Simulation summary

1. Co3FeNd2Si4 (space group P-4m2): DFT (PBE) lattice constant a 3.962 Å, lattice constant c 9.912 Å
2. Si2N2O (space group Cmc21), -2.4% biaxial strain in the (001) plane: DFT (PBEsol) lattice constant a 8.716 Å, lattice constant b 5.388 Å, lattice constant c 4.888 Å, density 2.899 g/cm³, mean distance to the nearest neighbour 1.663 Å, shortest distance from O to its first shell of neighbours 1.625 Å; vs measured: Si2N2O (Cmc21): a = 8.871, b = 5.491, c = 4.85 Å (diffraction, on the paper's own axes); unstrained Si2N2O (sinoite, Cmc21): density = 2.84 g/cm³ (calculated density)